DFT results

Calculations on MnRuP2 (Pmn21) with GGA-PBEsol yield a cell volume per atom of 12 Å³/atom.
Calculations on ordered W0.25Mo0.75N (P-6m2) with GGA-PBEsol yield a cell volume per atom of 10 Å³/atom.
With GGA-PBE, we obtain for Li2PdO2 (Immm) a cell volume per atom of 11 Å³/atom. In experiments on it, the volume is 10.41 Å³/atom (diffraction).
With SevenNet-l3i5 (machine-learned potential), we obtain for ordered Sn0.25Si0.75O2 (Cmmm) a cell volume per atom of 9 Å³/atom.
Calculations on orthorhombic cesium lead bromide with DFT-LDA yield a cell volume per atom of 34 Å³/atom. Measurements on CsPbBr3 (Pnma) find a volume of 39.66 Å³/atom (293 K, diffraction).
Calculations on TiVC2 (R-3m) with GGA-PBE yield a cell volume per atom of 10 Å³/atom.
With GGA-PBEsol, we obtain for NaBiHf2O6 (Amm2) a cell volume per atom of 14 Å³/atom.
Calculations on ordered Zr0.25Ti0.75O2 (I-42m) with rigid-ion Morse (force field) yield a cell volume per atom of 11 Å³/atom.
With GGA-PBEsol, we obtain for AuGaTe2 (Cm) a cell volume per atom of 30 Å³/atom.
Calculations on LaYTaNbO8 (P2) with GGA-PBE yield a cell volume per atom of 13 Å³/atom.
With rev-vdW-DF2, we obtain for TaSnS2Se2 (Pm) a cell volume per atom of 24 Å³/atom.
With r²SCAN, we obtain for ordered Sn0.5Si0.5C (P-4m2) a cell volume per atom of 13 Å³/atom.
With r2SCAN+rVV10+SOC, we obtain for ordered Sn0.2Si0.8C (R3m) a cell volume per atom of 11 Å³/atom.
With DFT-LDA, we obtain for GeSi2 (I-4m2) (remark: doubtful: it relaxed to a cell whose proportions differ from the given one's by over 8%) a cell volume per atom of 20 Å³/atom.
Calculations on NbMo2 (Fmmm) with SevenNet-0 (machine-learned potential) yield a cell volume per atom of 17 Å³/atom.
With SevenNet-l3i5 (machine-learned potential), we obtain for IrFe2Ni (P4/mmm) a cell volume per atom of 13 Å³/atom.
Calculations on Au3Cu (Pm-3m) with PET-OMat-S (machine-learned potential) yield a cell volume per atom of 16 Å³/atom. In experiments on Au3Cu (Pm-3m), the volume is 15.76 Å³/atom (diffraction).
With DFT-LDA, we obtain for Cd2TeSe (P-4m2) a cell volume per atom of 30 Å³/atom.
With GGA-PBEsol, we obtain for ordered In0.5Ga0.5AlO3 (P-3m1) a cell volume per atom of 10 Å³/atom.
With GGA-PBEsol, we obtain for BiSbSeTe2 (Cm) a cell volume per atom of 31 Å³/atom.
With PET-OMAD-S (machine-learned potential), we obtain for Li4Cl3F (Pm-3m) a cell volume per atom of 15 Å³/atom.
Calculations on YFe2Si2 (I4/mmm) with SevenNet-l3i5 (machine-learned potential) yield a cell volume per atom of 15 Å³/atom.
With GGA-PBE, we obtain for ordered In0.5Ga0.5N (C2/m) a cell volume per atom of 11 Å³/atom.
Calculations on CoNiSi2 (Pmn21) with MACE-MPA-0 (machine-learned potential) yield a cell volume per atom of 12 Å³/atom.